First-principles data

crystal  space group  case  theory  remark  result  experiment
rhombohedral O3 Ru1 V1  No. 155  -  SevenNet-l3i5 (machine-learned potential)  doubtful: it relaxed to a cell whose proportions differ from the given one's by over 8%  elastic constant C11 134.6 GPa; elastic constant C12 214.4 GPa; elastic constant C13 226.8 GPa; elastic constant C33 377.6 GPa; elastic constant C44 23.41 GPa  -
laffittite (AgHgAsS3)  -  -  DFT-PBE  -  lattice constant a 6.784 Å; lattice constant b 11.51 Å; lattice constant c 7.900 Å; density 5.616 g/cm³; mean distance to the nearest neighbour 2.374 Å; β of the conventional cell 113.2 °  a = 6.643, c = 7.732 Å (X-ray diffraction, on the paper's own axes), density = 6.11 g/cm³ (laffittite)
hexagonal C2 Zr3  No. 194  -  LAK  -  density of states within about 0.2 eV of the Fermi level 0.233 states/eV per atom  -
hexagonal Fe1 Se1  No. 194  fixed MnSe cell  DFT-HSE06  -  calculated band gap 0.00 eV  -
hexagonal diamond Si  -  +1% biaxial (10-10) strain at constant perpendicular cell length  DFT (LDA)  -  lowest optical phonon at the zone centre (negative if imaginary) 104.0 cm⁻¹  -
trigonal ordered Ta0.25Nb0.75SSe  No. 156  (0001) plane strained biaxially by +2.4%  PBE+D3(BJ)  -  energy relative to the unstrained cell 14.50 meV/atom; mean in-plane stress, positive in tension 4.774 GPa  -
orthorhombic O5 Sn1 W1  No. 31  -4.5% biaxial (010) strain at constant perpendicular cell length  PBE0@PBE  -  calculated smallest direct gap 3.756 eV  -
trigonal C1 Hf2 N2 Zr1  No. 164  -  PET-OMat-S (machine-learned potential)  -  formation energy -1.58 eV per atom  -
tetragonal Cu1 Se1  No. 129  -  DFT-PBE  -  calculated band gap 0.00 eV  -
monoclinic ordered SnSe0.75S1.25  No. 8  (001) plane strained biaxially by +2.25%  PBE+D3(BJ)  -  volume 24.2 Å³ per atom  -
tetragonal ordered Sc0.5In0.5N  No. 123  -0.75% [001] uniaxial strain  DFT-PBE  -  mean electron effective mass 0.09 electron masses  -
orthorhombic Ca2Ge  -  (001) plane strained biaxially by -0.5%  HSE06@PBE  -  calculated smallest direct gap 0.806 eV  -
β-tridymite SiO2  P63/mmc  +1.5% shear strain between [0001] and [1-100]  DFT-PBE  -  mean electron effective mass 0.59 electron masses  SiO2 (amorphous): electron mass = 0.5 m_e (film, tunnelling effective mass, thermally grown thin oxide, Fowler-Nordheim tunnelling)
hexagonal Au1 Ga1 O2  No. 194  -  MACE-MPA-0 (machine-learned potential)  -  volume 12.6 Å³ per atom  -
trigonal ordered GaSe0.875S0.125  No. 156  -  DFT (LDA)  -  mean electron effective mass 0.12 electron masses  -
Ir1 O2  -  sheet, both in-plane lattice constants changed by +1%  DFT-r2SCAN  -  density of states within about 0.2 eV of the Fermi level 0.872 states/eV per atom; energy relative to the unstrained cell 3.867 meV/atom; mean in-plane stress, positive in tension 2.069 N/m  -